| compound | symmetry | system | method | remark | result | experiment |
|---|---|---|---|---|---|---|
| FeRhCo2 | I-4m2 | Ni substituting for Rh, 1 in 8 | DFT-PBEsol | - | substitutional energy -0.3 eV | - |
| ordered LaAgSi₀.₅Sn₀.₅ | No. 156 | neutral Ag antisite on the Si site, simulation box of 24 atoms | DFT (r2SCAN) | doubtful: the cells may differ in a second way, such as a distortion that only some of them made, so their differences needn't come from the stated change | electronic density of states near the Fermi level (within about 0.4 eV) 0.422 states/eV per atom | - |
| InSn | No. 187 | substitutional Pb on the In site, 1 out of 18 | DFT (r2SCAN) | - | substitutional energy 0.0 eV | - |
| HfMoN | P4/nmm | Se substituting for N, 1 in 8 | DFT-PBEsol | - | electronic density of states near the Fermi level (within about 0.4 eV) 0.394 states/eV per atom | - |
| ordered Mg₀.₆₂₅Zn₀.₃₇₅ | No. 193 | neutral interstitial H atom, vs. pure elements, 32 atoms/cell | DFT (r2SCAN) | - | E_f 0.3 eV | - |
| Zn₂Si₃O₈ | No. 12 | substitutional N on the O site (site 1 of 4), 1 out of 24 | DFT (r2SCAN) | - | substitutional energy 4.5 eV | - |
| Ca₂AgZn₂P₃ | No. 194 | neutral P antisite on the Ag site, vs. pure elements, 48 atoms/cell | r2SCAN+rVV10 | doubtful: it includes the strain energy of another functional's geometry | E_f 1.1 eV | - |
| USbTe | No. 129 | - | PBEsol+SOC | - | electronic density of states near the Fermi level (within about 0.4 eV) 1.823 states/eV per atom; maximum site-projected spin moment 1.968 μ_B; magnitude of the largest atomic orbital magnetic moment 2.946 μ_B | ordered moment = 1.93 μB (tetragonal P4/nmm, single crystal, for U, magnetization) |